PBE predicts that titanium trialuminide (TiAl₃) (space group P4/mmm, no. 123) (on the lattice of CoAl3) (remark: doubtful) has an average Fermi velocity of 3.710 10⁵ m/s.
PBE predicts that RuGa (space group Pm-3m) (on the lattice of RuSi) has an average DOS within approximately ±0.2 eV of the Fermi level of 0.820 states/eV per atom and an average Fermi velocity of 5.080 10⁵ m/s.
PBEsol predicts that PbMgSe2 (space group R-3m) (on the lattice of PbCdSe2) has a C33 of 84.13 GPa, a C44 of 34.50 GPa, a Poisson's ratio (Hill) of 0.269, a longitudinal wave speed cL in a polycrystal of 3.690 km s⁻¹, a speed of sound (shear waves, polycrystal) of 2.076 km s⁻¹ and a Debye temperature from elastic constants of 234.4 K.
GLLB-SC predicts that rutile tin dioxide (at 12 GPa) has a hole effective mass (harmonic mean over directions) of 1.279 mₑ.
CHGNet 0.3.0+D3(BJ) (machine-learned potential) predicts that NaCl-type lithium iodide (-0.75% biaxial strain in the (001) plane) has an E_strained − E_unstrained of 0.497 meV/atom and an average in-plane normal stress (+ tensile, − compressive) of -0.431 GPa.
r2SCAN+rVV10 predicts that SrAlGe (space group P6̄m2, no. 187) has an in-plane ρ0 × λ (⊥ c) of 17.30 10⁻¹⁶ Ω m² and a ρ × λ parallel to the c axis of 26.96 10⁻¹⁶ Ω m².
r²SCAN gives Sc₂Si (space group P6₃/mmc, no. 194) a minimum optical phonon frequency ω_min at the Γ point (imaginary modes negative) of 145.8 1/cm.
PBE+D3 predicts that K4ZnAsP (space group R3m) has a speed of sound (shear waves, polycrystal) of 1.858 km s⁻¹ and a Debye temperature from elastic constants of 189.0 K.
PET-OMAD-S (machine-learned potential) predicts that InAl₂P₂N (space group I4̄m2, no. 119) has a V/N of 17.7 Å^3/atom.
PET-MAD-S 1.6 (machine-learned potential) predicts that hexagonal sodium phosphide (space group P6₃/mmc, no. 194) (-1% biaxial strain in the (0001) plane) has an E_strained − E_unstrained of 1.113 meV/atom and an average in-plane normal stress (+ tensile, − compressive) of -0.792 GPa.
revPBE gives rock-salt barium telluride (space group Fm3̄m, no. 225) (+1% biaxial strain in the (001) plane) (remark: doubtful) an electron effective mass of 0.29 mₑ.
PBEsol gives YRh₂Si₂ (space group I4/mmm, no. 139) a V/N of 16.0 Å^3/atom.
LDA gives YAl₂Si₂ (space group P3̄m1, no. 164) a V/N of 19.3 Å^3/atom. Measurements on it find a volume of 20.06 Å³/atom (diffraction).
PBEsol gives hcp yttrium (+0.75% biaxial strain in the (11-20) plane) an electron-phonon coupling strength λ of 0.672 and an electron mean free path at 300 K of 2.109 nm. As measured, unstrained Y (α, P63/mmc) has an electron–phonon coupling constant of 0.3.
PBEsol predicts that Mo₂SiP (space group P6̄m2, no. 187) has a minimum optical phonon frequency ω_min at the Γ point (imaginary modes negative) of 203.4 1/cm, a ρph(300 K) in the ab plane of 17.84 μΩ-cm, a c-axis ρe-ph at 300 K of 15.27 μΩ-cm, an electron-phonon coupling strength λ of 0.287 and an electron mean free path at 300 K of 8.265 nm.
PBE0@PBE gives hexagonal diamond Si (space group P63/mmc) a calculated minimum direct energy gap of 2.319 eV. In experiments on Si (Fd-3m), the smallest direct gap is 3.4 eV (298 K, at Γ).
PBE0@PBE predicts that yttrium fluorosulfide (YSF) (space group R3̄m, no. 166) has a calculated band gap Eg of 5.04 eV.
r²SCAN gives vacancy-ordered double perovskite rubidium hexachloroplatinate (space group Fm3̄m, no. 225) (on the lattice of Cs2PtCl6) a bulk elastic modulus of 7 GPa.
PBEsol gives TiSiC₂ (space group R3m, no. 160) a hole effective mass (harmonic mean over directions) of 1.358 mₑ, a Voigt–Reuss–Hill shear modulus of 63.93 GPa, a Young's modulus (Voigt–Reuss–Hill average) of 172.4 GPa, a C11 of 349.7 GPa and a C12 of 113.7 GPa.
MACE-MPA-0 (machine-learned potential) gives ScGaN2 (space group P3m1) (-1% biaxial strain in the (0001) plane) a V/N of 12.9 Å^3/atom.
RPBE predicts that IrAl₃ (space group P6₃/mmc, no. 194) (-1.5% biaxial strain in the (0001) plane) has a V/N of 15.4 Å^3/atom.
PBE predicts that RbO (space group P6₃/mmc, no. 194) has an electron effective mass of 1.17 mₑ.
HSE06@PBE gives frankdicksonite (barium fluoride) (at 6 GPa) a calculated band gap Eg of 9.26 eV. Measurements on BaF2 (Fm-3m) at ambient pressure find a band gap of 10.5 eV.
r²SCAN gives yttrium hexaboride (YB₆) (space group Pm3̄m, no. 221) an average DOS within approximately ±0.2 eV of the Fermi level of 0.117 states/eV per atom.
r²SCAN predicts that Na2HgO2 (space group I4/mmm) (remark: doubtful) has a hole effective mass (harmonic mean over directions) of 1.931 mₑ.
PBE+D3 gives ordered Cs₀.₅K₀.₅Br (space group P4/mmm, no. 123) (remark: doubtful: it includes the strain energy of another functional's geometry) an enthalpy of mixing ΔH_mix from the Fm3̄m end members KBr and CsBr of 33.70 meV/atom.
PBE predicts that ordered K₀.₂₅Na₀.₇₅Cl (space group Pm3̄m, no. 221) has a bulk elastic modulus of 22 GPa.
r2SCAN+D3(BJ) gives aluminum nitride (AlN) (-3% uniaxial strain along [1-100]) a hole effective mass (harmonic mean over directions) of 0.980 mₑ.
LDA gives α-tin (-3% biaxial strain in the (001) plane) an average DOS within approximately ±0.2 eV of the Fermi level of 0.054 states/eV per atom, an E_strained − E_unstrained of 13.77 meV/atom and an average in-plane normal stress (+ tensile, − compressive) of -2.227 GPa.
PBE predicts that ordered GaSb₀.₂₅As₀.₇₅ (space group P4̄3m, no. 215) has an enthalpy of mixing ΔH_mix from the F4̄3m end members GaSb and GaAs of 22.49 meV/atom.
PBE gives cubic tantalum carbide a V/N of 11.2 Å^3/atom. Experimentally, it has a volume of 11.04 Å³/atom (diffraction).
BLYP+D3(BJ) predicts that Mg₂PI (space group R3̄m, no. 166) has an E_f of -1.11 eV per atom.